First-principles data

MACE-MPA-0 (machine-learned potential) gives orthorhombic ZnO (Pbca) a volume of 13 Å^3/atom. When ZnO (P63mc) is measured, the volume is 11.90 Å³/atom (293 K, diffraction). MACE-MPA-0 (machine-learned potential) gives cubic PtSi2 (Fm-3m) a volume of 16 Å^3/atom. GGA-PBEsol predicts that cubic Nb4SbSe8 (F-43m) has a volume of 23 Å^3/atom. GGA-PBEsol gives SrNbO3 (I4/mcm) a volume of 13 Å^3/atom. Measurements on SrNbO3 (Pnma) find a volume of 13.07 Å³/atom (diffraction). HSE gives Fr2ZnCdSbAs (Cm) a volume of 37 Å^3/atom. r2SCAN+D3(BJ) predicts that Al6P5Sb (C2) has a volume of 22 Å^3/atom. MACE-MPA-0 (machine-learned potential) gives tetragonal AuAsO4 (I-4) a volume of 15 Å^3/atom. LDA gives tetragonal In2AsSb (I-42d) a volume of 31 Å^3/atom. PET-OMAD-S (machine-learned potential) gives tetragonal KCaAs (P4/nmm) a volume of 33 Å^3/atom. GGA-PBEsol gives tetragonal Ir3Si (I4/mcm) a volume of 14 Å^3/atom. r²SCAN gives hexagonal Cu3Sn (P63/mmc) a volume of 14 Å^3/atom. Measurements on Cu3Sn (Cmcm) find a volume of 14.29 Å³/atom (293 K, diffraction). r²SCAN gives InSbS3Se (P1) a volume of 30 Å^3/atom.